| crystal | symmetry | system | observed | functional | result |
|---|---|---|---|---|---|
| BiAlS3 | P21/m, monoclinic | - | - | r2SCAN meta-GGA | calculated lowest direct band-gap energy E_dir 1.789 eV |
| GeS2 | I-42d, tetragonal | (110) plane strained biaxially by -1.2% | - | HISS | calculated lowest direct band-gap energy E_dir 4.609 eV; energy relative to the unstrained structure 1.100 meV atom⁻¹; average in-plane stress (σ_xx + σ_yy)/2 (tensile > 0) -0.614 GPa |
| Sb2SnSe5 | P1, triclinic | (001) plane strained biaxially by -0.8% | - | HSE06+D3(BJ) | calculated lowest direct band-gap energy E_dir 2.260 eV |
| Sn3GeO8 | R-3, rhombohedral | - | - | r2SCAN meta-GGA | calculated lowest direct band-gap energy E_dir 1.691 eV |
| SnGe5Se5Te | P3m1, trigonal | - | - | HISS | calculated lowest direct band-gap energy E_dir 0.944 eV |
| Ba2Te2SeS | P1, triclinic | (001) plane strained biaxially by -2.4% | - | TASK | calculated lowest direct band-gap energy E_dir 1.336 eV |
| CaMg2S3 | P-3m1, trigonal | - | - | mBJ | calculated lowest direct band-gap energy E_dir 4.367 eV |
| delafossite CuInO2 | R-3m, rhombohedral | uniaxial [11-20] strain of +0.75% | - | TPSS | calculated lowest direct band-gap energy E_dir 0.867 eV |
| CdZn5Se6 | P3m1, trigonal | - | CdZn5Se6 (alloy, F-43m): band gap = 2.43 eV (295 K, free-exciton photoluminescence) | DD-PBE0 | calculated lowest direct band-gap energy E_dir 1.987 eV |
| ZnTe | F-43m | - | band gap = 2.2 eV (sphalerite) | DD-r²SCANH | calculated lowest direct band-gap energy E_dir 2.496 eV |
| BaNiO3 | P63mc, hexagonal | under uniaxial strain of +3% in the [11-20] direction, other dimensions fixed | - | HSE06 hybrid DFT | calculated lowest direct band-gap energy E_dir 3.258 eV |
| Cd5HgSTe5 | P3m1 | - | - | DD-RSH-CAM | calculated lowest direct band-gap energy E_dir 1.050 eV |
| TiPdGe | F-43m | - | - | HSE06 hybrid DFT | calculated lowest direct band-gap energy E_dir 2.043 eV; hole effective mass m_h* harmonically averaged over directions 0.708 mₑ; G_Hill 56.71 GPa; Young's modulus E in the Hill approximation 151.3 GPa; elastic modulus C11 195.0 GPa; elastic modulus C12 130.5 GPa |
| BeTe | F-43m | -1.5% uniaxial strain along [001] | unstrained BeTe (zinc blende, F-43m): smallest direct gap = 4.1 eV (300 K, optical reflection) | WC | calculated lowest direct band-gap energy E_dir 3.557 eV |
| B3NP2 | Imm2, orthorhombic | - | - | GW (G₀W₀@HSE06) | calculated lowest direct band-gap energy E_dir 2.305 eV |
| Zr3N2O3 | Cmcm, orthorhombic | - | - | HSE06 hybrid DFT | calculated lowest direct band-gap energy E_dir 4.207 eV |
| In3AlS6 | Cm | on the lattice of In3AlSe6 | - | HSE06+D3(BJ) | calculated lowest direct band-gap energy E_dir 2.013 eV |
| GaAlN2 | I-42d, tetragonal | - | - | HSE06 hybrid DFT | calculated lowest direct band-gap energy E_dir 4.239 eV |
| MgTlBiCl6 | P312 | +2.4% biaxial strain in the (11-20) plane | - | r²SCAN+rVV10+SOC | calculated lowest direct band-gap energy E_dir 3.038 eV |
| Ag3NbS4 | I-43m | - | - | HSE06 hybrid DFT | calculated lowest direct band-gap energy E_dir 2.031 eV |
| CaHOF | R3m, rhombohedral | - | - | DD-r²SCANH | calculated lowest direct band-gap energy E_dir 9.696 eV |
| In2Al5P3As4 | R3m, rhombohedral | - | - | WC | calculated lowest direct band-gap energy E_dir 0.894 eV |
| SBr | Aea2 | at 6 GPa | - | MS0 | calculated lowest direct band-gap energy E_dir 2.513 eV |
| half-Heusler HfPdSn | F-43m, cubic | - | - | HSE12s | calculated lowest direct band-gap energy E_dir 1.636 eV |